Simulation summary

With PET-OMat-S (machine-learned potential), we obtain for TiMoN (R3m, rhombohedral) an enthalpy of formation of -0.82 eV/atom. Calculations on ordered Zr0.25Hf0.75C (Pmmm, orthorhombic) with MS2 (remark: doubtful: it includes the strain energy of another functional's geometry) yield an enthalpy of formation of -0.98 eV/atom. Calculations on Ca3SbCl3 (Pm-3m) with DFT (LDA) yield an enthalpy of formation of -2.05 eV/atom. Calculations on MgLi2O2 (P-3m1, trigonal) with DFT (LDA) yield an enthalpy of formation of -2.52 eV/atom. With PET-OMAD-S (machine-learned potential), we obtain for Li2AuGe (F-43m) an enthalpy of formation of -0.51 eV/atom. With DFT (r2SCAN), we obtain for CdCSe3 (R-3c, rhombohedral) an enthalpy of formation of 0.15 eV/atom. With DFT-PBEsol, we obtain for L21 HfNi2Al an enthalpy of formation of -0.66 eV/atom. Experimentally, it has a formation enthalpy of -232.8 kJ/mol (high-temperature direct synthesis calorimetry). Calculations on Ca3NTl (Pm-3m) with DFT-PBEsol yield an enthalpy of formation of -0.72 eV/atom. Calculations on A15 V3Ge (Pm-3n, cubic) with DFT (LDA) yield an enthalpy of formation of -0.39 eV/atom. In the lab, V3Ge (Pm-3n) shows a formation enthalpy of -141.2 kJ/mol (cubic, 298 K). Calculations on TiTaVAl5 (P4/mmm) with r²SCAN+SOC yield an enthalpy of formation of -0.36 eV/atom. With PET-MAD-S 1.6 (machine-learned potential), we obtain for CaCuP (P63/mmc) an enthalpy of formation of -1.00 eV/atom. Calculations on AgTlSe2 (I-42d, tetragonal) with DFT-PBEsol yield an enthalpy of formation of -0.15 eV/atom. Calculations on RuMoCSi (P3m1, trigonal) with DFT (r2SCAN) yield an enthalpy of formation of 0.03 eV/atom. Calculations on AlBNAs (R3m) with DFT-PBEsol yield an enthalpy of formation of -0.59 eV/atom. With PET-MAD-S 1.6 (machine-learned potential), we obtain for LaRuGa (P4/nmm, tetragonal) an enthalpy of formation of -0.60 eV/atom. Calculations on ordered ScAl0.5In2.5 (I4/mmm, tetragonal) with DFT-PBEsol yield an enthalpy of formation of -0.35 eV/atom. Calculations on NaS4I (I41/amd, tetragonal) with LAK yield an enthalpy of formation of -0.16 eV/atom. Calculations on ZrW3N4 (Pm-3m, cubic) with DFT-PBEsol yield an enthalpy of formation of -0.41 eV/atom. With SevenNet-0 (machine-learned potential), we obtain for Hg2ZnSe3 (P3m1, trigonal) an enthalpy of formation of -0.36 eV/atom. Calculations on Ca2ZnAs2 (I4/mmm, tetragonal) with DFT-PBEsol yield an enthalpy of formation of -0.80 eV/atom. Calculations on AlB2-type lutetium diboride with SevenNet-0 (machine-learned potential) yield an enthalpy of formation of -0.73 eV/atom. With PW91, we obtain for IrSn2 (Fm-3m, cubic) an enthalpy of formation of -0.28 eV/atom. With DFT (LDA), we obtain for BaMg2P2 (P-3m1, trigonal) an enthalpy of formation of -1.00 eV/atom. With DFT (LDA), we obtain for KLaTe2 (R-3m, rhombohedral) an enthalpy of formation of -1.46 eV/atom.